| crystal | space group | system | experiment | method | remark | formation energy [eV/atom] |
|---|---|---|---|---|---|---|
| trigonal As2GaIn3Sb2 | P3m1 | - | - | PBE | - | -0.2 |
| monoclinic MoSeTe | C2/m | nanosheet, 1-layer slab | - | PET-MAD-S 1.6 (machine-learned potential) | doubtful: it includes the strain energy of another functional's geometry | -0.5 |
| monoclinic AlIn2O6Sc | Cm | - | - | r²SCAN | - | -2.6 |
| triclinic As2BaCdO7 | P-1 | - | - | r²SCAN | doubtful: it includes the strain energy of another functional's geometry | -1.9 |
| BrCsI2Sn perovskite | P4/mmm | - | - | PET-OMat-S (machine-learned potential) | - | -1.2 |
| In3Ga2As4Sb | Imm2 | - | - | PBE+D3(BJ) | doubtful: it includes the strain energy of another functional's geometry | -0.2 |
| monoclinic SSe3Sn2 | P21/m | nanosheet, 1-layer slab | - | PET-OMat-S+D3(BJ) (machine-learned potential) | - | -0.3 |
| AgInBr4 | P21/c | - | - | r²SCAN+D3(BJ) | doubtful: it includes the strain energy of another functional's geometry | -1.0 |
| rhombohedral As4In5P | R3m | - | - | LDA | doubtful: it includes the strain energy of another functional's geometry | -0.2 |
| monoclinic B8NbTa4Ti2V | C2/m | - | - | PBEsol | - | -0.6 |
| monoclinic Sb2SeTe2 | Cm | - | - | MACE-MPA-0+D3(BJ) (machine-learned potential) | - | -0.2 |
| monoclinic MgSb2 | P21/m | - | - | PET-MAD-S 1.6 (machine-learned potential) | doubtful: it relaxed to a cell whose proportions differ from the given one's by over 8% | -0.1 |
| orthorhombic BaO6PbTi2 | Pmm2 | - | - | PBEsol | doubtful: it relaxed to a cell whose proportions differ from the given one's by over 8% | -2.8 |
| NbWMoS6 | Cm | - | - | PET-OMat-S (machine-learned potential) | doubtful: it includes the strain energy of another functional's geometry | -0.9 |
| Pt2Si | I4/mmm | - | formation enthalpy -213 kJ/mol (298 K) | PBEsol | - | -0.8 |
| triclinic Ge2S3Se | P1 | - | - | PBEsol | - | -0.3 |
| hexagonal lanthanum(III) bromide | P63/m | - | formation enthalpy -904.3 kJ/mol (298.15 K, quoted from Cordfunke and Konings' critical assessment) | PBE | doubtful: it includes the strain energy of another functional's geometry | -2.1 |
| α-ZrSi | Pnma | - | formation enthalpy -37 kcal/mol (FeB type, 298 K) | LDA | doubtful: it includes the strain energy of another functional's geometry | -1.0 |
| Ca2Mn3O8 | C2/m | - | - | TPSS | doubtful: it includes the strain energy of another functional's geometry | -2.3 |
| Pt2Bi3Sb | R-3 | - | - | PBE | doubtful: it includes the strain energy of another functional's geometry | -0.2 |
| monoclinic GePdPt | Pm | - | - | RPBE | doubtful: it includes the strain energy of another functional's geometry | -0.4 |
| SnPtS3Se | Pm | - | - | LDA | doubtful: it includes the strain energy of another functional's geometry | -0.5 |
| monoclinic CoRuSi4 | C2/m | - | - | PBE | doubtful: it includes the strain energy of another functional's geometry | -0.3 |
| GeSiP2 | Cm | - | - | PET-MAD-S 1.6 (machine-learned potential) | - | 0.0 |
| Ca2Al7GaO14 | P1 | - | - | MACE-MPA-0+D3(BJ) (machine-learned potential) | - | -3.1 |
| monoclinic Ge2O8SiSn | P2 | - | - | PBE | - | -1.7 |
| 3C-SiC | F-43m | - | formation enthalpy -62.7 kJ/mol (3C, 298 K) | PET-OMat-S (machine-learned potential) | - | -0.3 |
| rhombohedral GeSiSn2 | R3m | - | - | PBEsol | - | 0.1 |
| baddeleyite-type TiO2 | P21/c | - | TiO2 (phase not stated): formation enthalpy -944.7 kJ/mol, or -3.264 eV/atom (298 K) | MACE-MPA-0 (machine-learned potential) | - | -3.1 |
| chalcopyrite AGS | I-42d | - | formation enthalpy -302.8 kJ/mol (298 K, EMF) | rSCAN | doubtful: it includes the strain energy of another functional's geometry | -0.6 |
| Ce2PAs | R-3m | - | - | MACE-MPA-0 (machine-learned potential) | - | -1.5 |
| triclinic AlAs5Ga2In2 | P1 | - | - | vdW-DF | - | -0.4 |